Calculated properties

We ran B3LYP on rock-salt YS and found that its heat of formation is -2.17 eV per atom.
When layered Cs3Sb2I9 is calculated with optB88-vdW, the heat of formation is -0.95 eV per atom.
We ran DFT (r2SCAN) on RhSb3 (space group Im-3) and found that its heat of formation is -0.44 eV per atom. Experimentally, RhSb3 (Im-3) has a formation enthalpy of -140 kJ/mol, or -0.35 eV per atom (give or take 0.022, by direct synthesis calorimetry).
We ran r2SCAN+rVV10 on antifluorite K2S and found that its heat of formation is -1.27 eV per atom. Experiment gives it a formation enthalpy of -380.6 kJ/mol (powder, 298.15 K, National Bureau of Standards selected value from evaluated thermochemical measurements).
We ran DFT-PBE on NaCl-type YbTe and found that its heat of formation is -1.52 eV per atom.
When beta′-AgMg is calculated with revTPSS, the heat of formation is -0.21 eV per atom. Experimentally, it has a formation enthalpy of -9.2 kcal/mol (298 K).
When ThCr2Si2-type Pd2LaAs2 is calculated with BEEF-vdW, the heat of formation is -0.86 eV per atom.
We ran DFT-PBEsol on ZrCuRbSe3 (space group Cmcm) and found that its heat of formation is -1.14 eV per atom.
When W2ZrO8 (space group P213) is calculated with r2SCAN+rVV10, corrected for spin-orbit coupling, the heat of formation is -2.64 eV per atom.
We ran MS2 on L12 Au3Pd (space group Pm-3m) and found that its heat of formation is -0.07 eV per atom. As measured, Au3Pd (alloy, Fm-3m) has a formation enthalpy of -32 kJ/mol (298 K, direct reaction calorimetry).
We ran vdW-DF3-opt2 on In2Eu3P4 (space group Pnnm) and found that its heat of formation is -0.91 eV per atom.
We ran r2SCANh on Mn2Al3Si3O14H3 (space group P21/m) and found that its heat of formation is -2.65 eV per atom.
When NaScSe2O6 (space group Pnma) is calculated with rev-vdW-DF2, the heat of formation is -1.82 eV per atom.
We ran HSEsol on cubic BiAgCs2Cl6 and found that its heat of formation is -1.46 eV per atom.
We ran rVV10 on SnZr2C MAX phase and found that its heat of formation is -0.74 eV per atom.
When Ti5Si3 (space group P63/mcm) is calculated with HSE06+D3, the heat of formation is -0.92 eV per atom. As measured, it has a formation enthalpy of -577.8 kJ/mol, or -0.7486 eV/atom (hexagonal).
We ran hybrid DFT (HSE06) on rutile ZnF2 and found that its heat of formation is -2.48 eV per atom. Experiment gives it a formation enthalpy of -764.9 kJ/mol (298 K).
When Tl2SnS3 (space group C2/m) is calculated with r2SCAN0, the heat of formation is -0.53 eV per atom.
We ran DFT-PBEsol on ZrLa2S5 (space group Pnma) and found that its heat of formation is -2.07 eV per atom.
When SbF3 (space group Ama2) is calculated with HSEsol, the heat of formation is -2.38 eV per atom. When it is measured, the formation enthalpy is -907 kJ/mol.
When CdI2-type MnI2 is calculated with DFT (LDA), the heat of formation is -0.17 eV per atom. When it is measured, the formation enthalpy is -243 kJ/mol (298 K).
When AlH3 (space group R-3c) is calculated with r2SCAN+D3, the heat of formation is -0.08 eV per atom. In experiments on AlH3 (R-3c), the formation enthalpy is -0.031 eV/atom (298 K, calorimetry).
When CsCl-type TlBr (space group Pm-3m) is calculated with hybrid DFT (HSE06), the heat of formation is -0.90 eV per atom. As measured, it has a formation enthalpy of -41.2 kcal/mol (298 K).
When cubic BaSnO3 (space group Pm-3m) is calculated with DFT-PBE, the heat of formation is -2.17 eV per atom.